PET-OMAD-S (machine-learned potential) gives B20 rhenium monosilicide (remark: without LO-TO splitting) a highest phonon wavenumber at q = 0 (without LO–TO splitting) of 446 1/cm.
GGA-PBEsol gives TaW3 in Pm-3m (on the lattice of TaCo3) (remark: without LO-TO splitting) a highest phonon wavenumber at q = 0 (without LO–TO splitting) of 361 1/cm.
GGA-PBEsol predicts that Al₄PN₃ in R3m, no. 160 (remark: without LO-TO splitting) has a highest phonon wavenumber at q = 0 (without LO–TO splitting) of 728 1/cm.
r²SCAN predicts that α-ditantalum carbide in P3̄m1, no. 164 (-3.6% biaxial strain in the (0001) plane, other dimensions held) (remark: without LO-TO splitting) has a highest phonon wavenumber at q = 0 (without LO–TO splitting) of 718 1/cm.
GGA-PBEsol gives pyrite-type RhSe2 in Pa-3 (remark: without LO-TO splitting) a highest phonon wavenumber at q = 0 (without LO–TO splitting) of 235 1/cm.
LDA gives potassium lanthanum sulfide in R3̄m, no. 166 (+4.5% biaxial strain in the (0001) plane) (remark: without LO-TO splitting) a highest phonon wavenumber at q = 0 (without LO–TO splitting) of 226 1/cm.
GGA-PBEsol gives KTaO3 in Pm-3m (at 2 GPa) (remark: without LO-TO splitting) a highest phonon wavenumber at q = 0 (without LO–TO splitting) of 546 1/cm. When KTaO3 (Pm-3m) at ambient pressure is measured, the highest zone-centre phonon is 543 cm⁻¹ (powder, 300 K, infrared reflectivity).
GGA-PBEsol predicts that 2H-germanium carbide (remark: without LO-TO splitting) has a highest phonon wavenumber at q = 0 (without LO–TO splitting) of 763 1/cm.
SCAN gives KMgCl3 in Pm-3m (remark: without LO-TO splitting) a highest phonon wavenumber at q = 0 (without LO–TO splitting) of 285 1/cm.
GGA-PBEsol gives rock-salt NbC in Fm-3m (+2.4% uniaxial strain along [110], other dimensions held) (remark: without LO-TO splitting) a highest phonon wavenumber at q = 0 (without LO–TO splitting) of 542 1/cm. In the lab, unstrained NbC (Fm-3m) shows a zone-centre TO phonon of 17 THz, or 567 cm⁻¹ (zone-centre optical mode, TO and LO not distinguished).
PET-OMAD-S (machine-learned potential) gives LiPd in P-6m2 (remark: without LO-TO splitting) a highest phonon wavenumber at q = 0 (without LO–TO splitting) of 410 1/cm.
PET-MAD-S 1.6 (machine-learned potential) gives Cu3Au-type ScPt₃ (+1.5% uniaxial strain along [001]) (remark: without LO-TO splitting) a highest phonon wavenumber at q = 0 (without LO–TO splitting) of 210 1/cm.
GGA-PBEsol predicts that AlB2-type zirconium boride (remark: without LO-TO splitting) has a highest phonon wavenumber at q = 0 (without LO–TO splitting) of 787 1/cm.
GGA-PBE predicts that B1 lead monoselenide (at 4 GPa) (remark: without LO-TO splitting) has a highest phonon wavenumber at q = 0 (without LO–TO splitting) of 66 1/cm. As measured, PbSe (Fm-3m) at ambient pressure has a zone-centre TO phonon of 44 cm⁻¹ (300 K).
PET-OMat-S (machine-learned potential) gives W2Ag in P-3m1 (remark: without LO-TO splitting) a highest phonon wavenumber at q = 0 (without LO–TO splitting) of 179 1/cm.
GGA-PBEsol predicts that B1 lanthanum monosulphide (-2.4% biaxial strain in the (001) plane, other dimensions held) (remark: without LO-TO splitting) has a highest phonon wavenumber at q = 0 (without LO–TO splitting) of 303 1/cm.
r²SCAN predicts that CaCuO2 in P4/mmm (at 5 GPa) (remark: without LO-TO splitting) has a highest phonon wavenumber at q = 0 (without LO–TO splitting) of 631 1/cm. Experimentally, CaCuO2 (infinite-layer, P4/mmm) has a highest zone-centre phonon of 573 cm⁻¹ (film, 300 K, infrared reflectivity).
LDA predicts that platinum monogermanide in P6₃/mmc, no. 194 (remark: without LO-TO splitting) has a highest phonon wavenumber at q = 0 (without LO–TO splitting) of 212 1/cm.
GGA-PBEsol gives L12 AuCu₃ (at 8 GPa) (remark: without LO-TO splitting) a highest phonon wavenumber at q = 0 (without LO–TO splitting) of 250 1/cm.
MACE-MPA-0 (machine-learned potential) gives WTaCuAl₅ in P4/mmm, no. 123 (remark: without LO-TO splitting) a highest phonon wavenumber at q = 0 (without LO–TO splitting) of 328 1/cm.
r²SCAN gives HfNbN in P4/nmm, no. 129 (remark: without LO-TO splitting) a highest phonon wavenumber at q = 0 (without LO–TO splitting) of 527 1/cm.
GGA-PBEsol gives rock-salt stannous selenide (remark: without LO-TO splitting) a highest phonon wavenumber at q = 0 (without LO–TO splitting) of 38 1/cm.
GGA-PBE gives rock-salt tantalum(IV) carbide (remark: without LO-TO splitting) a highest phonon wavenumber at q = 0 (without LO–TO splitting) of 539 1/cm.
SevenNet-0 (machine-learned potential) gives Nb3MoN4 in P-6m2 (remark: without LO-TO splitting) a highest phonon wavenumber at q = 0 (without LO–TO splitting) of 577 1/cm.